formula  space group  functional  result  experimental value
Ti2Ni2Zn3  C2/m  MACE-MPA-0 (machine-learned potential)  arithmetic mean of the Voigt and Reuss shear moduli 44.46 GPa; E_Hill 118.0 GPa; Poisson's ratio (Voigt–Reuss–Hill average) 0.327; longitudinal wave speed cL in a polycrystal 4.995 km s⁻¹; isotropic aggregate VS 2.534 km s⁻¹; Debye temperature from elastic constants 350.7 K  -
Al6NP4As  P3m1, No. 156  GFN1-xTB (tight binding)  arithmetic mean of the Voigt and Reuss shear moduli 32.40 GPa; E_Hill 84.44 GPa; C11 119.7 GPa; C12 54.96 GPa; C13 40.01 GPa; C33 134.3 GPa  -
cubic magnesium germanide  -  DFT (r2SCAN)  arithmetic mean of the Voigt and Reuss shear moduli 50.15 GPa; E_Hill 116.2 GPa; C11 125.3 GPa; C12 22.29 GPa; C44 49.28 GPa  shear modulus = 46.9 GPa (single crystal, isotropic average of measured single-crystal elastic constants), C11 = 117.9 GPa (sound velocities), C12 = 23 GPa (single crystal, 298 K, adiabatic), C44 = 46.5 GPa (sound velocities)
AlW8  I4/mmm, No. 139  EAM (force field)  arithmetic mean of the Voigt and Reuss shear moduli 127.6 GPa; E_Hill 327.4 GPa; C11 401.5 GPa; C12 178.4 GPa; C13 168.8 GPa; C33 430.1 GPa  -
ordered Mg0.5Cd0.5Te0.25Se0.75  Pm, No. 6  PET-OMAD-S (machine-learned potential)  arithmetic mean of the Voigt and Reuss shear moduli 12.63 GPa; E_Hill 34.66 GPa; highest phonon frequency at q = 0 for the cell used in the calculation 284.9 cm⁻¹; total energy with respect to the C2-ordered phase 0.290 meV atom⁻¹; Poisson's ratio (Voigt–Reuss–Hill average) 0.372; longitudinal wave speed cL in a polycrystal 3.660 km s⁻¹  -
AuInGeSe4  I-4, No. 82  PET-OMat-S (machine-learned potential)  arithmetic mean of the Voigt and Reuss shear moduli 18.85 GPa; E_Hill 46.41 GPa; C11 45.99 GPa; C12 24.68 GPa; C13 18.21 GPa; C33 45.17 GPa  -
Ca2PbCl6  P-31c, No. 163  PET-OMAD-S+D3(BJ) (machine-learned potential)  arithmetic mean of the Voigt and Reuss shear moduli 10.42 GPa; E_Hill 26.80 GPa; highest phonon frequency at q = 0 for the cell used in the calculation 263.4 cm⁻¹; configurational energy relative to the ordered P-31m structure containing 67% unlike pairs -1.069 meV atom⁻¹; Poisson's ratio (Voigt–Reuss–Hill average) 0.286  -
NaSbSe2  R-3m, No. 166  PET-OMat-S (machine-learned potential)  arithmetic mean of the Voigt and Reuss shear moduli 20.12 GPa; E_Hill 50.86 GPa; C11 72.29 GPa; C12 21.60 GPa; C13 22.27 GPa; C33 50.59 GPa  -
FeNi6Sb  P4/mmm, No. 123  PET-OMat-S (machine-learned potential)  arithmetic mean of the Voigt and Reuss shear moduli 74.21 GPa; E_Hill 195.3 GPa; C11 257.9 GPa; C12 132.8 GPa; C13 144.4 GPa; C33 231.9 GPa  -
Pd2B  P63/mmc, No. 194  MACE-MPA-0 (machine-learned potential)  arithmetic mean of the Voigt and Reuss shear moduli 34.67 GPa; E_Hill 96.25 GPa; C11 194.0 GPa; C12 134.6 GPa; C13 90.10 GPa; C33 276.7 GPa  -
ordered CaIn0.5Ga0.5N  P4mm, No. 99  SevenNet-0 (machine-learned potential)  arithmetic mean of the Voigt and Reuss shear moduli 28.96 GPa; E_Hill 75.26 GPa; C11 96.34 GPa; C12 40.12 GPa; C13 45.19 GPa; C33 111.9 GPa  -
CO2  P42/mnm  optPBE-vdW  arithmetic mean of the Voigt and Reuss shear moduli 3.46 GPa; E_Hill 9.27 GPa; C11 10.22 GPa; C12 9.40 GPa; C13 8.49 GPa  CO2 (solid, Pa-3): Young's modulus = 13.12 GPa (80 K)
CdHg2S2Se  R3m, No. 160  vdW-DF-cx  arithmetic mean of the Voigt and Reuss shear moduli 10.61 GPa; E_Hill 29.96 GPa; C11 74.20 GPa; C12 52.54 GPa; C13 43.97 GPa; C33 78.13 GPa  -
CdZr3N  Cmcm, No. 63  MACE-MPA-0 (machine-learned potential)  arithmetic mean of the Voigt and Reuss shear moduli 54.29 GPa; E_Hill 142.8 GPa; Poisson's ratio (Voigt–Reuss–Hill average) 0.315; longitudinal wave speed cL in a polycrystal 5.272 km s⁻¹; isotropic aggregate VS 2.741 km s⁻¹; Debye temperature from elastic constants 346.0 K  -
LaSrO2Br  I4mm, No. 107  SevenNet-l3i5+D3(BJ) (machine-learned potential)  arithmetic mean of the Voigt and Reuss shear moduli 11.86 GPa; E_Hill 32.40 GPa; C11 99.29 GPa; C12 31.74 GPa; C13 16.99 GPa; C33 53.81 GPa  -
ordered Sn0.5Si6.5Pb  P-42m, No. 111  MACE-MPA-0 (machine-learned potential)  arithmetic mean of the Voigt and Reuss shear moduli 29.69 GPa; E_Hill 77.76 GPa; C11 98.84 GPa; C12 50.16 GPa; C13 53.65 GPa; C33 99.53 GPa  -